At the SCAN0 level, Cd3 Se1 Te5 Zn3 [#8] (lattice fixed to that of Pb3Zn3Te5Se) shows a calculated smallest direct gap of 2.141 eV.
At the B1WC level, PbCdSe2 [R3m] (on the lattice of PbHgSe2) shows a calculated smallest direct gap of 1.838 eV.
According to DFT (PBEsol), Al3 N2 P1 [#157] has a calculated smallest direct gap of 1.456 eV.
At the rev-vdW-DF2 level, M'-YTaO4 (under biaxial strain of -1.5% in the (010) plane, other dimensions fixed) shows a calculated smallest direct gap of 4.530 eV. In the lab, unstrained YTaO4 (C2/c) shows a band gap of 5.0 eV (transmittance).
According to hybrid DFT (HSE06), Ag4 Br5 Li1 [#87] has a calculated smallest direct gap of 3.267 eV.
At the PBEsol+U level, Au1 Bi3 O6 [#10] shows a calculated smallest direct gap of 1.037 eV.
At the B3PW91 level, wurtzite InSb (under biaxial strain of -4.5% in the (0001) plane, other dimensions fixed) shows a calculated smallest direct gap of 0.849 eV. In the lab, unstrained InSb (F-43m) shows a band gap of 0.17 eV (298 K, direct).
According to DFT (r2SCAN), Rb2LaBiTe4 [P2/m] has a calculated smallest direct gap of 1.881 eV.
According to hybrid DFT (HSE06), Pb2Sn2Se2STe [Cm] (+3% biaxial strain in the (001) plane, other dimensions held) has a calculated smallest direct gap of 0.820 eV, an energy relative to the unstrained cell of 13.78 meV/atom and a mean in-plane stress, positive in tension of 1.930 GPa.
According to hybrid DFT (HSE06), Pb4 Sn1 Te5 [#139] has a calculated smallest direct gap of 0.867 eV. Experimentally, Pb0.8Sn0.2Te (alloy, Fm-3m) has a band gap of 0.21 eV (300 K, p-type, near-surface region, from extrapolation of capacitance curve, electrolyte capacitance-voltage).
At the hybrid DFT (HSE06) level, cubic LaOF [#216] shows a calculated smallest direct gap of 6.666 eV.
According to DSH, O6 Sr1 V2 [#12] has a calculated smallest direct gap of 5.399 eV.
According to hybrid DFT (HSE06), ZnMoO4 [P21/c] has a calculated smallest direct gap of 5.966 eV. As measured, ZnMoO4 (wolframite, P2/c) has a band gap of 3.22 eV.
At the GFN1-xTB (tight binding) level, Ag2 Cl4 Pb1 [#12] shows a calculated smallest direct gap of 3.101 eV.
According to AM05, Al2 Ga1 N4 Sc1 [#160] has a calculated smallest direct gap of 2.784 eV.
At the HISS level, Ge1 Si5 [#119] shows a calculated smallest direct gap of 1.456 eV.
At the HLE17 level, wurtzite CdS [#186] ((11-20) biaxial strain, ε = +1.5%) shows a calculated smallest direct gap of 2.104 eV. In experiments on unstrained CdS (P63mc), the band gap is 2.42 eV.
At the HISS level, As2 O2 Sr2 Te3 [#12] shows a calculated smallest direct gap of 1.550 eV and a hole mass (harmonic mean over directions) of 0.216 m_e.
According to DD-PBE0, Ag3 O4 P1 [#164] (-0.5% [11-20] uniaxial strain) has a calculated smallest direct gap of 3.116 eV.
At the r²SCAN+D3(BJ) level, Mg1 Na2 S4 Zr1 [#10] shows a calculated smallest direct gap of 1.440 eV.
At the mBEEF level, Br2 Sn1 [#12] (+0.75% [100] uniaxial strain) shows a calculated smallest direct gap of 2.500 eV. Experimentally, unstrained Br2 Sn1 (Pnma) has a band gap of 3.4 eV.
At the hybrid DFT (HSE06) level, Al3 As2 P1 [#186] (-3% [1-100] uniaxial strain) shows a calculated smallest direct gap of 2.637 eV.
At the DD-RSH-CAM level, Li6OTe2 [P-3m1] shows a calculated smallest direct gap of 2.839 eV.
At the HSEsol level, NaN3 [R-3m] shows a calculated smallest direct gap of 5.853 eV.
According to WC, CaC2N2Se2 [C2/c] has a calculated smallest direct gap of 3.013 eV.
At the hybrid DFT (HSE06) level, ordered InAs0.75Sb0.25 [#115] shows a calculated smallest direct gap of 0.224 eV.
At the DFT (r2SCAN) level, GaAlN2 [Pmmn] (at 8 GPa) shows a calculated smallest direct gap of 3.352 eV.
According to hybrid DFT (HSE06), BaSF6 [C2] has a calculated smallest direct gap of 6.191 eV.
According to DFT-LDA, Ga1 N3 Sc2 [#139] ((001) biaxial strain, ε = +2%) has a calculated smallest direct gap of 0.424 eV.
At the r²SCAN+D3(BJ)-ATM+SOC level, AgAuN4Te2 [P-1] shows a calculated smallest direct gap of 0.928 eV.
According to SCAN0, F6 Na2 Sn1 [#162] (lattice fixed to that of Na2TiF6) has a calculated smallest direct gap of 9.181 eV.
At the hybrid DFT (HSE06) level, Hg1 Sc2 Se2 Te2 [#5] ((001) biaxial strain, ε = +3%) shows a calculated smallest direct gap of 2.076 eV.